DFT results

VCdCuO₄ in Cmcm, orthorhombic; r²SCAN; atomic volume: 12 Å3/atom; vs lab value: volume = 12.72 Å³/atom (diffraction)
Ti₃ON(131) slab in C2/m, monoclinic; r²SCAN; work function: 2.9 eV
Ag2SiS3 in P21/c; DD-RSH-CAM with spin-orbit coupling; offset of the lowest direct gap above the band gap calculated with DD-RSH-CAM: 0.18 eV
RuSc₆Te₂ in P6̄2m, hexagonal; r²SCAN; particle elongation (Gibbs–Wulff construction): 1.64; flatness of the equilibrium crystal habit: 1; proportion of the equilibrium particle surface occupied by the dominant facet type: 67 %; area-averaged γ of the equilibrium crystal shape (ECS): 0.87 J m-2; formation energy of a 5 nm nanoparticle: -0.632 eV atom⁻¹; equilibrium morphology sphericity: 0.90
TiWSi in Pnma, (112) surface; r²SCAN; γ_surf: 2.6 J m-2
Zr₅N₆ in C2/m, monoclinic, interstitial zinc; r²SCAN (remark: with one Zr atom pushed out of its site); single-Zn insertion potential: 0.06 V; change in cell volume induced by one extra zinc atom: 1.2 Å3
InGd₃O in Pm3̄m, cubic; r²SCAN+rVV10; bulk elastic modulus: 86 GPa
In₂Ti₄ON(101̄1) slab in P3̄m1, trigonal; RPBE; adsorption energy of intact H₂O (RPBE): -0.50 eV
Al₇YN₈ in Cm, monoclinic, iron incorporated on the aluminum sublattice; r²SCAN, against HSE06's band edges; donor transition level below the conduction band minimum: 3.55 eV; defect acceptor level above the valence band edge: 3.05 eV; photon energy ħω_max at the maximum of the defect emission band: 2.42 eV; classical barrier for nonradiative carrier capture: 2.31 eV
InHg₃I₄(225) slab in Cmcm, orthorhombic; r²SCAN+rVV10 (remark: perhaps lowered by a distortion); γ_surf: 0.2 J m-2
A-site-ordered perovskite Fe₄Cu₃LaO₁₂; r²SCAN; ΔE_f: -1.6 eV atom⁻¹
V₃Ba₂O₉ in P2₁, monoclinic; r²SCAN+U; net spin moment: 0.0 μB per atom
AgNa₂P(310) slab in Cmcm, orthorhombic; r²SCAN+rVV10; γ_surf: 0.7 J m-2
Nb₂K₃S₁₁ in C2/c, monoclinic; r²SCAN+rVV10; computed band gap: 1.7 eV
Ce₂PI₂ in P3̄m1, trigonal; r²SCAN+D4 (remark: the magnetic order is undecided); net spin moment: 0.5 μB per atom
Ga₇InO₁₂ in P1̄, triclinic; r²SCAN; ΔE_f: -2.1 eV atom⁻¹